ordered Sn0.5Ge0.5Bi2Se4 (space group Cm) by rev-vdW-DF2 -> volume 28.0 Å³/atom
BiSb3Se2Te4 (space group Cm), substitutional Ge impurity at the Sb site (site 3 of 3), sublattice concentration 1/9 by PBE+D3(BJ) -> lattice constant a 7.256 Å, lattice constant b 4.182 Å, lattice constant c 19.70 Å, mean distance from the doped site to its 6 nearest neighbours 2.967 Å, change in volume per atom -1.421 %
zinc-blende AlAs (space group F-43m) by WC -> calculated band gap 1.42 eV; vs experiment: band gap = 2.15 eV (zincblende, 300 K, indirect)
Nb3GaAl2N8 (space group Pm) by SevenNet-l3i5 (machine-learned potential) -> shear modulus (Hill average) 37.70 GPa, Young's modulus (Hill average) 101.1 GPa, highest zone-centre vibration of the computed cell 866.1 cm⁻¹, energy of mixing from Ga3Nb3N8 and Al3Nb3N8 in the Pm structure -2.090 meV/atom, Poisson's ratio (Hill average) 0.341, longitudinal speed of sound in a polycrystal 5.980 km/s
ordered Zr0.5Ti0.5C (space group R-3m) by GGA-PBE -> density of states within about 0.4 eV of the Fermi level 0.164 states/eV per atom
SnZrBa2O6 (space group P4/mmm) by rev-vdW-DF2 -> calculated widest gap near the Fermi level 3.366 eV, calculated gap between filled and empty levels 3.366 eV; vs experiment: BaZr0.5Sn0.5O3 (alloy, Pm-3m): band gap = 4.2 eV (UV-vis diffuse reflectance at room temperature)
CdZnSSe (space group P3m1), (11-20) surface, 8.0 Å film by GGA-PBEsol -> surface energy 0.25 J/m2
FeCo(010) (space group Cmme), 4.0 Å thick by MACE-MPA-0 (machine-learned potential) -> surface energy 2.26 J/m2